Calculated properties

Task: estimate the DFT (PBEsol) result for Ni$_{2}$Cu$_{3}$Al$_{3}$ (P4mm) (pressure: 10 GPa).
Answer: average volume per atom 11.5 Å3/atom

Task: estimate the PET-OMat-S (machine-learned potential) result for cobalt(II) selenide (P6$_{3}$/mmc) (-2.4% [0001] uniaxial strain).
Answer: average volume per atom 14.6 Å3/atom
When unstrained CoSe (P63/mmc) is measured, the volume is 15.12 Å³/atom (diffraction).